At the MACE-MPA-0 (machine-learned potential) level, trigonal TiCo₂Cu (P3m1, no. 156) shows a ΔE_f of 0.0 eV/atom.
At the PBE level, δ-ZrH₂ (Fm-3m, no. 225) shows a ΔE_f of -0.6 eV/atom. Experimentally, ZrH2 (I4/mmm) has a formation enthalpy of -40.4 kcal/mol, or -0.584 eV/atom (single crystal, 298.15 K).
According to PBEsol, CsHgAs3O6 (R3) has a ΔE_f of -1.1 eV/atom.
According to r2SCAN, tetragonal InNi₃ (I4/mmm, no. 139) (remark: doubtful: it includes the strain energy of another functional's geometry) has a ΔE_f of 0.0 eV/atom. In experiments on InNi3 (P63/mmc), the formation enthalpy is -0.122 eV per atom (at 298 K).
According to LDA, trigonal Hf₃Ti₃C₄ (P3m1, no. 156) (remark: doubtful: it includes the strain energy of another functional's geometry) has a ΔE_f of -0.7 eV/atom.
At the PET-MAD-S 1.6 (machine-learned potential) level, tetragonal V₂CP (P4/mmm, no. 123) shows a ΔE_f of -0.2 eV/atom.
At the PET-OMat-S (machine-learned potential) level, hexagonal antiperovskite NaBa₃N shows a ΔE_f of -0.3 eV/atom.
According to SevenNet-l3i5+D3(BJ) (machine-learned potential), orthorhombic HfSn₃O₈ (Immm, no. 71) has a ΔE_f of -2.2 eV/atom.
At the LDA level, orthorhombic MgGaAlO₄ (Imma, no. 74) (remark: doubtful: it includes the strain energy of another functional's geometry) shows a ΔE_f of -2.9 eV/atom.
According to PBE+U, monoclinic Pb₂CoWO₆ (C2/m, no. 12) has a ΔE_f of -1.8 eV/atom.
According to r2SCAN, HfMoCN (P3m1) (remark: doubtful: it includes the strain energy of another functional's geometry) has a ΔE_f of -0.7 eV/atom.
According to MACE-MPA-0 (machine-learned potential), rhombohedral LiAlTe₂ (R3m, no. 160) has a ΔE_f of -0.6 eV/atom.
According to PET-MAD-S 1.6 (machine-learned potential), hexagonal Rb₄PF (P-6m2, no. 187) has a ΔE_f of -1.0 eV/atom.
According to PET-MAD-S 1.6 (machine-learned potential), B20 AlPt (P213) has a ΔE_f of -1.1 eV/atom. When it is measured, the formation enthalpy is -199.9 kJ/mol (quoted from the de Boer and Pretorius compilations).
At the r2SCAN level, tetragonal EuPd₂Sn₂ (P4/nmm, no. 129) (remark: doubtful: it includes the strain energy of another functional's geometry) shows a ΔE_f of -0.8 eV/atom.
At the PBE level, Pd5AuSn2 (Amm2) shows a ΔE_f of -0.4 eV/atom.
According to PBE+U, GdMn6Ge6 (P6/mmm) has a ΔE_f of -0.3 eV/atom.
At the rSCAN level, cubic TiNbRu₄ (F-43m, no. 216) (remark: doubtful: it includes the strain energy of another functional's geometry) shows a ΔE_f of -0.1 eV/atom.
At the PBEsol level, monoclinic Na3YCl6 (P21/c) shows a ΔE_f of -2.1 eV/atom.
At the PET-OMat-S (machine-learned potential) level, tetragonal Mn₂Co₃Ni₃ (P-4m2, no. 115) shows a ΔE_f of 0.0 eV/atom.
According to r2SCAN, SnO2 (P6222) has a ΔE_f of -1.4 eV/atom. As measured, SnO2 (tetragonal, P42/mnm) has a formation enthalpy of -577.6 kJ/mol, or -1.995 eV/atom (298.15 K).
At the PBEsol level, Li2TaNbO6 (P4mm) shows a ΔE_f of -2.6 eV/atom.
According to LDA, orthorhombic Sn₃Ge₃Si₄ (Imm2, no. 44) has a ΔE_f of 0.1 eV/atom.
At the PW91 level, tetragonal BaAl₂TiO₆ (P4/mmm, no. 123) shows a ΔE_f of -2.7 eV/atom.